Calculated properties

| formula | symmetry | case | lab value | functional | remark | result |
|---|---|---|---|---|---|---|
| SrTe$_3$ | P-42$_1$m, No. 113 | - | - | HSE06 | - | unit-cell parameter a 7.874 angstrom; unit cell dimension c 4.279 angstrom; ρ$_{calc}$ 5.890 g/cc; mean nearest-neighbour distance 2.970 angstrom; average Te nearest-neighbor distance 2.784 angstrom |
| Bi$_2$AsS(11-20) surface | R-3m, No. 166 | 4.0 Å thick | - | TM | - | density of states N(E) averaged over approximately E$_F$ ± 0.2 eV 0.381 states/eV per atom |
| Bi$_7$La$_3$ | - | thin (010)-oriented layer, approx. thickness 13 Å, Sn instead of the outermost Bi | - | rev-vdW-DF2 | doubtful | density of states N(E) averaged over approximately E$_F$ ± 0.2 eV 0.628 states/eV per atom |
| Zn$_4$Cd$_2$S$_5$Se | Pm, No. 6 | Ga$_{\mathrm{Cd}}$ (next to 3 S and 1 Se), 1/4 substitution | - | r²SCAN | - | substitutional energy 1.3 eV |
| ZnPd$_4$Pt$_4$(100) surface | I4/mmm, No. 139 | 8.2 Å thick | - | r²SCAN | - | calculated E$_g$ 0.0 eV |
| bismuth vanadium tetraoxide (BiVO$_4$) | C2, No. 5 | Pb$_{\mathrm{Bi}}$, 1/4 substitution | - | CAM-B3LYP | - | calculated highest occupied to lowest unoccupied eigenvalue gap 4.099 eV; net μ$_{spin}$ per cell 1 Bohr magnetons; largest on-site spin moment 0.185 Bohr magnetons |
| GaIn$_5$P$_6$(100) surface | C2, No. 5 | 12.3 Å thick | - | HISS | doubtful: it includes the strain energy of another functional's geometry | specific surface energy 0.8 J m⁻² |
| Au3Ag2BiIn2 | Fmmm | - | - | HSE06 | - | density of states N(E) averaged over approximately E$_F$ ± 0.4 eV 0.270 states/eV per atom |
| GaIn$_7$P$_6$As$_2$ | P3m1, No. 156 | Pb$_{\mathrm{In}}$ (site 7 of 7), 1/21 substitution | - | PBEsol | doubtful | substitutional energy 1.3 eV |
| Na3PuO4 | Fmmm | - | a = 6.651 Å (295 K, powder XRD, on the paper's own axes) | PBEsol | - | unit-cell parameter a 6.598 angstrom; unit-cell edge length b 9.598 angstrom; unit cell dimension c 13.16 angstrom |
| Al$_5$PAsSb$_3$(010) surface | Imm2, No. 44 | 6.3 Å thick | - | LDA | - | calculated E$_g$ 0.0 eV |
| BiSn$_2$SbSe$_5$(010) surface | Cm, No. 8 | 11.7 Å thick | - | TM | - | E$_{vac}$ − E$_{CBM}$ 3.7 eV |